SnIn$_{3}$PdCuAu$_{2}$ (No. 25) (1 + 1 superlattice) was studied in PBE, where its calculated density equals 10.43 g/cc, its ⟨d$_{NN}$⟩ equals 2.795 angstrom, its lattice constant a equals 3.614 angstrom, its b-axis lattice constant equals 4.274 angstrom, its unit cell dimension c equals 10.59 angstrom and its mean separation ⟨d⟩ between copper and its 9 closest neighbors equals 2.825 angstrom. A 2D sheet of MoTe$_{2}$ (molybdenum ditelluride) was studied in LDA, where its calculated energy gap equals 1.25 eV. In the lab, LaGaO3 (orthorhombic perovskite, Pnma) shows a band gap of 4.4 eV. cubic perovskite lanthanum gallate was studied in HSE06@PBE, where its calculated energy gap equals 5.05 eV. Within revTPSS, a 2D sheet of MoSeTe (two layers, parallel, Se over a hollow) is found to have a calculated min. direct gap of 0.741 eV. AlCuAg$_{2}$ (No. 123) was studied in PET-OMAD-S (machine-learned potential), where its bulk modulus B equals 119 GPa. InGaSbBi (R3m) (1 + 1 superlattice) was studied in HSE06, where its calculated energy gap equals 0.00 eV. A 2D sheet of NiClBr (two layers, turned 180°, Cl over Ni) was studied in PBE+D3(BJ) (remark: doubtful), where its E$_{vac}$ − E$_{CBM}$ equals 4.99 eV. AlInNSb (No. 156) was studied in PBE, where its calculated energy gap equals 0.00 eV. Ta$_{2}$AgKO$_{6}$ (No. 123) (1 + 1 superlattice) was studied in r2SCAN, where its calculated energy gap equals 2.47 eV. Within HSE06, Pb$_{2}$Sn$_{2}$SSe$_{3}$ (No. 6) (2 + 2 superlattice) is found to have a calculated energy gap of 0.81 eV. Co$_{2}$Al$_{2}$WTi (No. 44) (1 + 1 superlattice) was studied in PBEsol, where its density of states N(E) averaged over approximately E$_{F}$ ± 0.4 eV equals 1.160 states/eV per atom. Within LDA, a 2D sheet of ZrS$_{2}$ (zirconium disulfide) (two layers, parallel, S over a deeper S) is found to have an ionization potential of 6.51 eV. Bi$_{4}$Mg$_{4}$SrBa (No. 164) (1 + 1 superlattice) was studied in MACE-MPA-0 (machine-learned potential), where its G$_{H}$ equals 20.33 GPa, its Hill-averaged Young's modulus equals 50.90 GPa, its C11 equals 63.78 GPa, its C12 equals 21.78 GPa, its C13 equals 22.23 GPa and its C33 equals 49.41 GPa. Measurements on Pt (Fm-3m) find a volume of 15.08 Å³/atom (diffraction). Within r2SCAN, fcc platinum is found to have an atomic volume of 15.4 Å^3/atom. Within r2SCAN, MoTiSSe$_{2}$Te (No. 6) (1 + 1 superlattice) is found to have a density of states N(E) averaged over approximately E$_{F}$ ± 0.4 eV of 0.296 states/eV per atom. RhNiPt$_{3}$CoFe$_{2}$ (No. 6) (2 + 2 superlattice) was studied in PBE, where its magnetization M equals 1.24 μB per atom. Within PBE, YCuZnP2 (P3m1) is found to have a formation energy per atom of -0.79 eV atom⁻¹. A sheet of BiSbSe2Te (two layers, turned 180°, Se over Se) was studied in PBE+D3(BJ), where its E$_{vac}$ − E$_{CBM}$ equals 4.68 eV. Within LDA, Mo2TeSSe2 (R3m) (1 + 1 superlattice) is found to have a calculated energy gap of 0.30 eV. Within rev-vdW-DF2, Sn$_{4}$SSe$_{2}$Te (No. 6) is found to have a mean nearest-neighbour (NN) separation for tin of 2.730 angstrom. Within MACE-MPA-0 (machine-learned potential), Co$_{4}$Ru (No. 12) is found to have an atomic volume of 11.6 Å^3/atom. Within r2SCAN, ScVAl2Sb2 (F222) (remark: doubtful: it includes the strain energy of another functional's geometry) is found to have a formation energy per atom of -0.16 eV atom⁻¹. ZnCd$_{3}$S$_{2}$Te$_{2}$ (No. 6) was studied in Stillinger-Weber (force field), where its bulk modulus B equals 55 GPa. SnGeSi$_{6}$ (No. 156) (3 + 3 superlattice) was studied in PBEsol, where its atomic volume equals 21.9 Å^3/atom. Within PBE+D3(BJ), a 2D sheet of Ta$_{2}$SiS$_{2}$ (two layers, parallel, S over S) is found to have an electron work function of 5.10 eV. SnHfGeSiO$_{8}$ (No. 35) (1 + 1 superlattice) was studied in MACE-MPA-0 (machine-learned potential), where its bulk modulus B equals 214 GPa. Within HSEsol, a sheet of Zn2AsBr is found to have an E$_{vac}$ − E$_{CBM}$ of 3.83 eV. Within PET-MAD-S 1.6+D3(BJ) (machine-learned potential), a 2D sheet of GaInSe$_{2}$ (two layers, turned 180°, Se over Se) is found to have an adhesion energy between the two layers of 0.163 J/m2. Within PBE, Ni7Sn4 (P-6m2) is found to have a lattice constant a of 4.260 angstrom, a unit cell dimension c of 10.42 angstrom, a calculated density of 8.979 g/cc, a ⟨d$_{NN}$⟩ of 2.520 angstrom and a mean separation ⟨d⟩ between tin and its 8 closest neighbors of 2.660 angstrom. A 2D sheet of SnS$_{2}$ (tin disulfide) (two layers, parallel, S over Sn) was studied in LDA, where its E$_{vac}$ − E$_{CBM}$ equals 5.67 eV. Within LDA, CrS$_{2}$ (chromium disulfide) (No. 122) (remark: doubtful: it includes the strain energy of another functional's geometry) is found to have a formation energy per atom of -0.31 eV atom⁻¹. Sn$_{6}$SiGe (No. 115) (1 + 1 superlattice) was studied in PBE (remark: doubtful: it includes the strain energy of another functional's geometry), where its formation energy per atom equals 0.08 eV atom⁻¹.